Ti2Ru3Ni2Al3 (space group C2/m), (110) surface, 8.0 Å film
functional: DFT (r2SCAN)
average nearest-neighbor distance ⟨d_NN⟩: 2.463 Å
extent of the slab's atomic coordinates along the surface normal: 7.043 Å
smallest interatomic separation: 2.391 Å

Ta2WB2 (space group P4/mbm, no. 127), (100) face, 18.2-Å-thick slab
functional: AM05
density of states within about 0.2 eV of the Fermi energy: 0.383 states/eV per atom

ZrPt5Sb (space group P4/mmm, no. 123), point defect Hf(Zr), sublattice concentration 1/4
functional: mBEEF
remark: doubtful: it includes the strain energy of another functional's geometry
substitution energy E_sub: -0.1 eV

Ti5Pt3 (space group P63/mcm, no. 193), point defect Pt(Ti)⁰ (15-fold site), cell size N_atoms = 32
functional: DFT (PBEsol)
density of states within about 0.4 eV of the Fermi energy: 1.117 states/eV per atom

RuRh2Al3 (space group P4/mmm, no. 123), point defect H(i)⁰, cell size N_atoms = 24
functional: optB88-vdW
density of states within about 0.4 eV of the Fermi energy: 0.234 states/eV per atom

Y8SbAs3Te4 (space group R-3m), neutral H interstitial, 32-atom cell, from the pure elements
functional: r²SCAN+SOC
remark: doubtful: it includes the strain energy of another functional's geometry
E_f: 0.0 eV

LiNbO3-type zinc metatitanate (space group R3c, no. 161), point defect W(Ti), sublattice concentration 1/8
functional: WC
total spin magnetic moment of the cell: 2 Bohr magnetons
largest local magnetic moment (spin contribution): 0.545 Bohr magnetons

Al2PAs (space group Pca21), neutral Al-on-As antisite, 32-atom cell, from the pure elements
functional: TM
remark: doubtful: it includes the strain energy of another functional's geometry
E_f: 2.5 eV

H4Pb2CuO4Cl2 (space group P4mm), S substituting for Cl (1-fold site), 1 in 4
functional: hybrid DFT (HSE06)
unit cell dimension a: 5.914 Å
c lattice constant: 5.432 Å
mean nearest-neighbor distance d_NN of the dopant site: 2.498 Å
per-atom volume change ΔV/V_0: -2.247 %

Sr2CuO2Cl (space group R-3m, no. 166), point defect Br(Cl), sublattice concentration 1/4
functional: DFT (r2SCAN)
unit cell dimension a: 4.020 Å
c lattice constant: 27.69 Å
average bond length at the dopant site (6 nearest neighbors): 3.193 Å
per-atom volume change ΔV/V_0: 1.281 %

iridium, (0001) surface slab, about 13 Å thick, with ruthenium in place of the outermost iridium
functional: TASK
workfunction: 4.7 eV

Nb4AlB (space group P4/mcc, no. 124)
functional: r²SCAN+rVV10
cell volume per atom: 15 Å^3/atom

GaAlS3, sheet
functional: DFT (PBEsol)
electron affinity χ: 3.9 eV

InGaAl6Sb8 (space group Cm)
functional: DFT-LDA
calculated band gap E_g: 0.6 eV

Ca2CdI6 (space group C2/m, no. 12), two-dimensional crystal, 2L
functional: r²SCAN+D3(BJ)
ionization potential (IP): 6.9 eV

WMo (space group Cmme), (010) surface, 6.7 Å film
functional: DFT (r2SCAN)
workfunction: 4.8 eV

Hg4SeS3 (space group Pm)
functional: rev-vdW-DF2
cell volume per atom: 25 Å^3/atom

InSnVBr6 (space group P312, no. 149)
functional: rev-vdW-DF2
calculated maximum gap around the Fermi energy: 0.860 eV
calculated HOMO-LUMO energy gap ΔE_HL: 0.000 eV

RbLiCl2 (space group P4/nmm), neutral Li interstitial, 32-atom cell, from the pure elements
functional: r²SCAN+rVV10
remark: doubtful: it includes the strain energy of another functional's geometry
E_f: 1.9 eV

Ti8CO4 (space group P-4m2), neutral Ti vacancy (next to 3 O), 26-atom cell
functional: DFT (r2SCAN)
density of states within about 0.4 eV of the Fermi energy: 0.606 states/eV per atom

LiFePb2O6 (space group R3, no. 146)
functional: SCAN
remark: doubtful: the run may have ended in a false, metastable or unconverged electronic or spin state
density of states within about 0.4 eV of the Fermi energy: 0.204 states/eV per atom
DOS spin polarization near E_F: -70.50 %
largest local magnetic moment (spin contribution): 1.232 Bohr magnetons

ScGaAl (space group Pnma)
functional: r²SCAN+rVV10
density of states within about 0.4 eV of the Fermi energy: 0.512 states/eV per atom

ScRu4Sn6 (space group I-42m), (001) surface, 4.9 Å film
functional: r²SCAN+D3(BJ)
surface formation energy: 1.7 J/m2

ScCu5 (space group P6/mmm, no. 191), point defect Ag(Cu) (6-fold site), sublattice concentration 1/30
functional: DFT (r2SCAN)
substitution energy E_sub: 0.5 eV

CaRh2B2 (space group Fddd), (010) surface, 4.6 Å film
functional: rMS-RPBEl
remark: doubtful: it includes the strain energy of another functional's geometry
surface formation energy: 1.6 J/m2

Hf4MoPd (space group P4/mmm), (110) surface, 9.4 Å film
functional: r²SCAN+SOC
workfunction: 4.3 eV

MgRuO4 (space group P2/c, no. 13), (001) face, 7.6-Å-thick slab
functional: BEEF-vdW
remark: doubtful
workfunction: 6.1 eV

CsKZn2As2 (space group P-3m1, no. 164), point defect As(i)⁰, 24-atom cell, μ_i = μ_i(pure element)
functional: DFT (r2SCAN)
E_f: 1.6 eV

MgCd2Zn4S7 (space group Cm, no. 8), point defect V(S)⁰ (site 1 of 7), 28-atom cell, μ_i = μ_i(pure element)
functional: MACE-MPA-0 (machine-learned potential)
E_f: 3.8 eV

Ti3Nb2Ru5 (space group P4/mmm, no. 123)
functional: DFT (r2SCAN)
unit cell dimension a: 3.086 Å
c lattice constant: 15.67 Å
volumetric mass density: 9.290 g/cm3
average nearest-neighbor distance ⟨d_NN⟩: 2.667 Å
smallest interatomic separation: 2.647 Å

MgTiN2 (space group R-3m, no. 166), (11-20) face, 7.5-Å-thick slab
functional: hybrid DFT (HSE06)
ionization potential (IP): 4.6 eV

aluminum antimonide (space group F-43m, no. 216), point defect B(Al), sublattice concentration 1/27
functional: DD-RSH-CAM
calculated maximum gap around the Fermi energy: 1.392 eV
calculated HOMO-LUMO energy gap ΔE_HL: 1.392 eV
observed: undoped AlSb (F-43m): band gap 1.6 eV